First-principles data

GGA-PBE run on In2O3 (space group C2/m) finished: mean atomic volume = 14 A^3/atom [measured: In2O3 (R-3c): volume = 12.61 Å³/atom (diffraction)]